DFT results

Compound & Symmetry & Case & Theory & Remark & Result & experimental value \\
\hline
GeC & No. 187 & - & GGA-PBEsol & - & V/N 12.1 Å³ per atom & - \\
SbGaO$_{3}$ & No. 54 & - & HSEsol+SOC & - & V/N 13.0 Å³ per atom & - \\
Pb$_{3}$ZnS$_{3}$Se & No. 156 & - & DFT-LDA & - & average electron effective mass 0.45 m_e & - \\
Ga$_{3}$NAs$_{2}$ & No. 156 & P = 3 GPa & GGA-PBEsol & - & length of lattice vector a 3.696 Å; c 9.176 Å; ρ 5.705 g/cm^3; mean NN distance 2.181 Å; shortest As–X distance (X in the first shell) 2.340 Å; distance from As to its farthest first-shell neighbor 2.423 Å & - \\
TiAuAl intermetallic & No. 71 & - & PET-OMAD-S (machine-learned potential) & - & G$_{VRH}$ 55.92 GPa; isotropic Young's modulus in the Voigt–Reuss–Hill (VRH) scheme 146.8 GPa; isotropic Poisson ratio (VRH) 0.313; speed of sound (longitudinal, polycrystalline) 4.656 km s⁻¹; shear sound speed (polycrystalline) 2.430 km s⁻¹; θ$_{D}$ from elastic constants 322.0 K & - \\
Na$_{3}$InI$_{2}$Cl$_{4}$ & No. 2 & +3% equibiaxial strain in (001), other strain components zero & PET-OMAD-S+D3(BJ) (machine-learned potential) & - & strain energy per atom 6.873 meV atom⁻¹; average in-plane stress (σ$_{xx}$ + σ$_{yy}$)/2 (tensile > 0) 1.227 GPa & - \\
AgAuZnSiSe$_{4}$ & No. 82 & - & DFT-LDA & - & V/N 23.4 Å³ per atom & - \\
Mo2AlC MAX phase & P63/mmc & - & HSE & - & V/N 13.0 Å³ per atom & - \\
ZrIrBi intermetallic & No. 216 & - & r²SCAN & - & average electron effective mass 0.08 m_e & - \\
CuZnAs & P63mc & +2.4% biaxial strain in the (11-20) plane & GGA-PBEsol & - & electronic density of states near the Fermi level (within about 0.2 eV) 0.118 states/eV per atom; strain energy per atom 6.110 meV atom⁻¹; average in-plane stress (σ$_{xx}$ + σ$_{yy}$)/2 (tensile > 0) 2.318 GPa & - \\
SiSn & No. 156 & +2.4% isotropic strain within the (10$\bar{1}$0) plane & GFN1-xTB (tight binding) & - & V/N 27.6 Å³ per atom & - \\
Sb$_{4}$Se$_{3}$ & No. 166 & - & rVV10 & - & min. optical phonon freq. at Γ (imag. as negative) 17.09 1/cm & - \\
SrHg$_{2}$ intermetallic & No. 65 & - & r²SCAN-L & doubtful: the cell's symmetry or starting geometry may have kept it from a lower structure & V/N 29.4 Å³ per atom & SrHg2 (P6/mmm): volume 27.13 Å³/atom (diffraction) \\
MoCu$_{2}$ intermetallic & No. 139 & - & SevenNet-0 (machine-learned potential) & without LO-TO splitting & highest optical phonon frequency at Γ 203 1/cm & - \\
Sr$_{2}$AsCl & No. 166 & +1% isotropic strain within the (0001) plane & DFT-LDA & - & min. optical phonon freq. at Γ (imag. as negative) 102.1 1/cm & - \\
orthorhombic tridymite (SiO$_{2}$) & No. 20 & - & r²SCAN & without LO-TO splitting & highest optical phonon frequency at Γ 1259 1/cm & SiO2 (P42/mnm): highest zone-centre phonon 966.2 cm⁻¹ (Raman) \\